CdCu2SiS2Te2 [C2, No. 5], bromine dopant on a tellurium site (BrTe), 1 in every 8 substituted
functional: DFT-r2SCAN
ΔE_sub: 0.7 eV

Zn5Mg3O8 [R3m, No. 160], neutral oxygen vacancy (VO) (site 3 of 8), 48 atoms per supercell
functional: DFT-PBEsol
calculated energy of the lowest unoccupied state relative to the highest occupied state: 0.000 eV

cubic perovskite FeSrO3
functional: PET-OMat-S (machine-learned potential)
volume per atom: 12 Å³/atom

SnAg4Sb [P4/mmm, No. 123], (110) slab, thickness t = 10.5 Å
functional: DFT (LDA)
electron work function: 4.7 eV

HfYN2 [R-3m, No. 166], (11-20) slab, thickness t = 6.5 Å
functional: DFT-PBEsol
electron work function: 3.0 eV

Ga7PSb6 [P1, No. 1], neutral antimony vacancy (VSb) (site 1 of 6), 28-site supercell, all Δμ = 0 relative to the elemental phases
functional: LAK
remark: doubtful: it includes the strain energy of another functional's geometry
ΔEf: 2.7 eV

Ru3V [P63/mmc, No. 194]
functional: r2SCAN+SOC
formation energy: -0.1 eV per atom

ZrCu2Tl2S4 [C2/m, No. 12], neutral sulfur-on-copper antisite (SCu), 27 atoms per supercell
functional: DFT-HSE06
remark: doubtful
calculated maximum gap around the Fermi energy: 0.789 eV
total spin magnetic moment of the cell: 0.265 μ_B
highest spin moment of any atom: 0.032 μ_B

BaPtGa2 [R-3m], (11-20) surface, 8.6 Å film
functional: DFT-r2SCAN
electron work function: 3.2 eV

VTa2O6 [P42/mnm, No. 136], molybdenum dopant on a vanadium site (Mo_V), 1 in every 4 substituted
functional: PBEsol+DMFT
remark: not the ground state
maximum dynamically screened moment of a d shell in the paramagnetic state: 2.895 μ_B
largest instantaneous d-shell magnetic moment: 2.997 μ_B

PtPdMnO6 [P312, No. 149]
functional: r2SCAN+rVV10
volume per atom: 11 Å³/atom

double perovskite TaAlSr2O6, rubidium dopant on a strontium site (RbSr), 1 in every 8 substituted
functional: DFT-r2SCAN
ΔE_sub: 5.3 eV

NiTiBaAs2 [I-4m2, No. 119], (100) slab, thickness t = 8.0 Å
functional: DFT-HSE06
calculated bandgap energy: 0.0 eV

Ca2BiAs [P4/mmm], (110) surface, 12.5 Å film
functional: HLE17
density of states within about 0.2 eV of the Fermi energy: 0.562 states/eV per atom

Hf5SSe9 [Cm, No. 8]
functional: r2SCAN+D3(BJ)
lattice constant a: 32.30 Å
b lattice parameter: 3.734 Å
c lattice constant: 6.179 Å
density: 7.290 g cm⁻³
average nearest-neighbour interatomic distance: 2.633 Å
β (conventional cell): 90.08 °

Ca4Sr4Ba [I4/mmm, No. 139]
functional: DFT-r2SCAN
lattice constant a: 12.48 Å
c lattice constant: 5.929 Å

Ti3Sc5N8 [R-3m, No. 166], neutral nitrogen vacancy (VN) (next to 3 Sc and 3 Ti), 32-site supercell, all Δμ = 0 relative to the elemental phases
functional: DFT-HSE06
remark: doubtful: it includes the strain energy of another functional's geometry
ΔEf: 3.6 eV

GaZn2Au [P4/mmm, No. 123]
functional: DFT-r2SCAN
formation energy: -0.1 eV per atom

MnP-type NiSi
functional: DFT-r2SCAN
volume per atom: 12 Å³/atom
experiment: volume = 12.10 Å³/atom (diffraction)

Pd2TiSc [P4/mmm, No. 123]
functional: DFT-PBEsol
c44: 45.96 GPa

Hf2TiInN [P4/mmm], neutral Hf-on-Ti antisite, 30-atom cell, from the pure elements
functional: r2SCAN+SOC
ΔEf: 0.6 eV

In3Sc2YN6 [Pmm2, No. 25], neutral scandium-on-indium antisite (ScIn) (site 3 of 3), 24-site supercell, all Δμ = 0 relative to the elemental phases
functional: DFT-HSE06
remark: doubtful: it includes the strain energy of another functional's geometry
ΔEf: -4.5 eV

Ag2CdGeTe4 [I-4]
functional: DFT-PBEsol
formation energy: -0.1 eV per atom

Ni2Co7Fe [P3m1, No. 156], ruthenium dopant on a cobalt site (RuCo) (site 2 of 7), Ru doping level: 3.57%
functional: DFT-r2SCAN
lattice constant a: 2.486 Å
c lattice constant: 20.32 Å
mean dopant–neighbour distance over the 12 closest atoms: 2.507 Å
volume change per atom: 1.003 %